ordered CuIn0.5Al0.5O2 [P-3m1, trigonal] by SCAN => calculated bandgap energy 0.95 eV
ordered Ni3Li3ZnSn0.5Ge0.5 [Fmm2, orthorhombic], constrained to the Pt6Li6Zn2SnGe lattice by DFT-PBE => calculated bandgap energy 0.00 eV
GaAlSb2 [Cm] by HSE06@PBE => calculated bandgap energy 0.93 eV
ordered In0.75Ga0.25S, 2D slab by DFT-PBEsol => calculated bandgap energy 1.89 eV
cubic rubidium hexaiodoplatinate by DFT-HSE06 => calculated bandgap energy 1.20 eV; vs expt.: optical gap = 1.33 eV (powder)
Re2S3Te [P3m1] by LDA (VWN) => calculated bandgap energy 0.00 eV
ordered InTe0.5S0.5 [Ima2, orthorhombic], 2 GPa by WC => calculated bandgap energy 0.00 eV
BaAuInAs2 [P3m1, trigonal], uniaxially strained by +3% along [0001], zero transverse strain by DFT-PBEsol => calculated bandgap energy 0.00 eV
stishovite (silica) [P42/mnm, tetragonal] by revPBE => calculated bandgap energy 4.84 eV; vs expt.: optical gap = 8.75 eV (single crystal, 290 K, optical absorption threshold)
K3LiO2 [Pn-3m], at 12 GPa by DFT-HSE06 => calculated bandgap energy 3.63 eV
rocksalt sodium bromide by PBE0 => calculated bandgap energy 6.03 eV; vs expt.: optical gap = 6.7 eV (lowest absorption peak)
ordered CdSe0.5Te0.5 [Pmc21, orthorhombic] by SCAN => calculated bandgap energy 0.93 eV